AlGe6VO16 (Pmmm, orthorhombic) by r2SCAN+rVV10 -> shear elastic modulus 143 GPa, elastic modulus (E) 361 GPa
AcPdGe2 (Immm, orthorhombic), (103) surface by r²SCAN -> electron work function 3.4 eV
CsTh2Pa2As5 (R-3m, rhombohedral) by GGA-PBE -> atomic volume 29 A^3/atom
ordoñezite (ZnSb2O6), start: r²SCAN by GW (G₀W₀@r2SCAN) -> calculated E_gap 3.3 eV; vs observed: band gap = 3.35 eV (powder, UV-vis diffuse reflectance)